First-principles data

bcc Fe [Im-3m] (+1.5% biaxial strain in the (001) plane) was studied in DFT (r2SCAN), where its magnetic moment equals 2.61 μB per atom. In the lab, unstrained Fe (bcc, Im-3m) shows a saturation moment per atom of 2.2 μB.
VCo2 [P-3m1] was studied in DFT (PBE), where its magnetic moment equals 0.56 μB per atom.
Within optB88-vdW, Sr3Fe2O5Br2 [No. 139] (under biaxial strain of +1% in the (001) plane) (remark: not the ground state) is found to have a magnetic moment of 0.65 μB per atom.
Within DFT (PBEsol), Mn2CoGaN [No. 123] (+6.75% [100]/[001] shear strain) is found to have a magnetic moment of 0.58 μB per atom.
Within DFT (PBEsol), ReCoCuPb [No. 216] is found to have a magnetic moment of 0.61 μB per atom.
double perovskite Sr2NiMoO6 [No. 87] was studied in DFT (r2SCAN), where its magnetic moment equals 0.20 μB per atom.
MoVP2I2 [No. 187] (at p = 1.5 GPa) was studied in rev-vdW-DF2 (remark: doubtful), where its magnetic moment equals 0.34 μB per atom.
Co2HfO5 [No. 63] was studied in DFT (r2SCAN), where its magnetic moment equals 0.00 μB per atom.
Within DFT (PBEsol), FeMnPdNi [No. 47] is found to have a magnetic moment of 1.77 μB per atom.
Within DFT (PBE), NaEuZn2 [No. 123] (at p = 1.5 GPa) is found to have a magnetic moment of 0.00 μB per atom.
FeSb3 [Im-3] was studied in DFT (PBE), where its magnetic moment equals 0.25 μB per atom.
Ta2Cr3CN4 [No. 38] was studied in DFT (PBEsol), where its magnetic moment equals 0.04 μB per atom.
Within PBE+U, Fe3MnSiO7 [No. 173] is found to have a magnetic moment of 0.00 μB per atom.
B2 PtMn [No. 221] was studied in DFT (PBEsol) (remark: not the ground state), where its magnetic moment equals 2.23 μB per atom.
Mn2AlB2 MAB phase [Cmmm] was studied in DFT (PBEsol), where its magnetic moment equals 0.14 μB per atom.
VOF [No. 148] was studied in revTPSS, where its magnetic moment equals 0.67 μB per atom.
CuCrSi2O6 [No. 21] was studied in PBE+U, where its magnetic moment equals 0.30 μB per atom.
Within DFT (PBE), Mn3Fe3Sn2 [No. 99] is found to have a magnetic moment of 1.62 μB per atom.
EuNi3Ga2 [P6/mmm] was studied in PBE+U, where its magnetic moment equals 1.16 μB per atom.
Cr5Te8 [No. 12] (under biaxial strain of +2% in the (001) plane) was studied in DFT (PBEsol), where its magnetic moment equals 0.64 μB per atom. As measured, unstrained CrTe1.6 (alloy, C2/m) has a saturation moment per atom of 0.9231 μB (saturation magnetization).
WVS4 [No. 187] (under biaxial strain of -2% in the (0001) plane) was studied in SCAN, where its magnetic moment equals 0.16 μB per atom.
SnReS4 [No. 156] was studied in DFT (PBE), where its magnetic moment equals 0.14 μB per atom.
VCrSe2 [No. 12] ((001) in-plane biaxial strain of +2%, no out-of-plane cell relaxation) was studied in DFT (PBEsol), where its magnetic moment equals 0.00 μB per atom.
La2FeAlO6 [P4/mmm] was studied in HSE03, where its magnetic moment equals 0.50 μB per atom.
Within DFT (PBEsol), Fe3GaN [No. 221] (remark: doubtful) is found to have a magnetic moment of 0.92 μB per atom.
Within DFT (r2SCAN), TiNbO4 [P-4m2] is found to have a magnetic moment of 0.17 μB per atom.
SrCo2P2 [No. 139] (uniaxial [001] strain of +1.6%, laterally clamped) was studied in DFT (PBEsol), where its magnetic moment equals 0.13 μB per atom.
TiV2NbO8 [No. 65] was studied in r²SCAN+D3(BJ), where its magnetic moment equals 0.25 μB per atom.
Within DFT (PBE), TiVO4 [I-4m2] (+6.75% shear strain between [110] and [001]) is found to have a magnetic moment of 0.17 μB per atom.
Within PBE+U, Na2CoV3O10 [No. 6] is found to have a magnetic moment of 0.25 μB per atom.
Within DFT (PBEsol), FeMn2Pt [No. 47] (remark: not the ground state; doubtful) is found to have a magnetic moment of 0.49 μB per atom.
Rb4CuPBr3 [P-6m2] was studied in DFT (PBEsol), where its magnetic moment equals 0.01 μB per atom.